Simulation summary

According to GGA-PBE, hexagonal ordered LuIn0.5Ga0.5O3 (P-6m2) (remark: without LO-TO splitting) has a top zone-centre optical mode of 660 cm^-1.
At the GGA-PBE level, HgS (Cmc21) shows a V/N of 27.0 Å^3/atom. In experiments on HgS (F-43m), the volume is 25.05 Å³/atom (diffraction).
According to GGA-PBEsol, a 2D sheet of STeTi (uniaxial strain εyy = +1.5%, y in-plane and ⊥ shortest lattice vector) has a unit cell dimension a of 3.405 Å, a unit-cell parameter b of 6.178 Å, a mean nearest-neighbour distance of 2.518 Å, a geometric thickness (center to center of the outermost atoms) of 3.756 Å, a d_min(Ti–first shell) of 2.403 Å and a distance from titanium to the furthest atom in its first coordination sphere of 2.417 Å.
At the PET-MAD-S 1.6 (machine-learned potential) level, monoclinic Ge3N8PbSi2 (C2) shows a Voigt–Reuss–Hill shear modulus of 99.83 GPa and an E_VRH of 257.1 GPa.
At the r²SCAN level, monoclinic ordered In0.25Ga0.25Al0.5P (Pm) shows a theoretical density of 3.482 g cm⁻³, a mean nearest-neighbour distance of 2.382 Å, a unit cell dimension a of 6.463 Å, a unit-cell parameter b of 3.924 Å, a c-axis length of 13.63 Å and a lattice parameter β (conventional cell) of 90.00 °.
According to Stillinger-Weber (force field), trigonal ordered CdS0.25Se0.25Te0.5 (P3m1) (under biaxial strain of +0.75% in the (0001) plane) has a V/N of 30.2 Å^3/atom.
According to DFT-LDA, tetragonal Ca2O6SnZr (P4/mmm) has a V/N of 13.1 Å^3/atom.
At the r²SCAN level, 2H-carborundum (+1.5% equibiaxial strain in (0001), other strain components zero) shows an E_strained − E_unstrained of 8.289 meV per atom and a mean in-plane stress σ∥ (positive = tensile) of 8.933 GPa.
According to GGA-PBEsol, a sheet of HfZrSe4 (-1.2% uniaxial strain in its plane, at right angles to a shortest lattice vector) has an in-plane lateral strain of 0.252 %.
At the PW91 level, wurtzite boron nitride shows a theoretical energy band gap of 5.34 eV. Experiment gives BN (hexagonal, P63/mmc) a band gap of 6.4 eV (approximate).
According to DFT-LDA, hexagonal ordered Ge0.75Si0.25 (P63mc) has a V/N of 21.6 Å^3/atom.
At the vdW-DF-cx level, rhombohedral PtTe (R-3m) (under biaxial strain of +0.5% in the (0001) plane) shows a density of states within about 0.2 eV of the Fermi energy of 0.518 states/eV per atom, a mean Fermi speed of 7.416 10⁵ m/s, an E_strained − E_unstrained of 0.842 meV per atom and a mean in-plane stress σ∥ (positive = tensile) of 0.924 GPa.
According to rVV10, trigonal ordered TiS0.5Se0.75Te0.75 (P3m1) has a V/N of 24.3 Å^3/atom.
According to r²SCAN, monoclinic Co3SiSn3 (Cm) has a ΔHf of 0.03 eV per atom.
At the MACE-MPA-0 (machine-learned potential) level, rhombohedral Co2NiRuSi8 (R3m) shows a B0 of 172 GPa.
At the DFT-LDA level, tetragonal ordered Ge0.5Si2.5N4 (I-4) shows a ΔHf of -1.18 eV per atom.
According to GGA-PBEsol, NbMoN2 (P-3m1) (remark: without LO-TO splitting) has a top zone-centre optical mode of 611 cm^-1.
At the revTPSS level, monoclinic Fe2NiPt3 (P2/m) shows a magnetization M of 1.34 μB per atom.
At the GGA-PBEsol level, tetragonal ordered Ba0.5Ca0.5HfO3 (P4/mmm) (remark: doubtful) shows a directionally averaged hole effective mass (harmonic mean) of 1.262 m_0.
According to PBE+U, triclinic CrCuF10Sr2 (P-1) has a highest spin magnetic moment among all atomic sites of 2.630 μB.
According to r²SCAN, TaNbV2O10 (Pm) has a distance from vanadium to the furthest atom in its first coordination sphere of 2.065 Å.
According to HSE, Tl2ClI (Amm2) (-3% uniaxial strain along [100]) has a theoretical minimum direct band gap of 2.396 eV.
According to HSE, inverse perovskite AlNTi3 (under uniaxial strain of +3% in the [110] direction) has a theoretical energy band gap of 0.00 eV.
At the GGA-PBEsol level, triclinic GeN4O2Si2Ti (P1) shows a distance from titanium to the furthest atom in its first coordination sphere of 1.919 Å.
According to r²SCAN, monoclinic ordered Mg0.5Zn0.5O (Cm) (P = 2 GPa) has a distance from magnesium to the furthest atom in its first coordination sphere of 1.962 Å and a relative volume change of -1.392 %.
According to PW91, monoclinic ordered Zr0.75Ti0.25Ga0.25Al0.75 (Pm) (remark: doubtful: it includes the strain energy of another functional's geometry) has a ΔHf of -0.44 eV per atom.
According to TPSS, NaAgF2 (P3m1) has a theoretical energy band gap of 0.77 eV.
According to PET-OMat-S (machine-learned potential), hexagonal ordered Si0.5Ge0.5 (P-6m2) (under uniaxial strain of +0.8% in the [11-20] direction) has a V/N of 22.1 Å^3/atom.
At the GFN1-xTB (tight binding) level, cubic Ga3O4 (Fd-3m) (under uniaxial strain of +1.6% in the [001] direction) shows an E_strained − E_unstrained of 1.036 meV per atom and a stress along the uniaxial loading direction (positive for tension) of 1.764 GPa.
According to optB88-vdW, tetragonal FeSe (iron monoselenide) (P4/nmm) (under uniaxial strain of -1.5% in the [110] direction) (remark: doubtful) has a theoretical energy band gap of 0.00 eV.
According to GGA-PBEsol, Cu3Au-type Ni3Pt has a unit cell dimension a of 3.601 Å, a theoretical density of 13.20 g cm⁻³ and a mean nearest-neighbour distance of 2.546 Å. As measured, it has a = 3.65 Å (L1_2).
According to PBEsol+D3(BJ), Zn2InAl3O8 (Cm) (+2% uniaxial strain along [100], other dimensions held) has a theoretical energy band gap of 2.18 eV.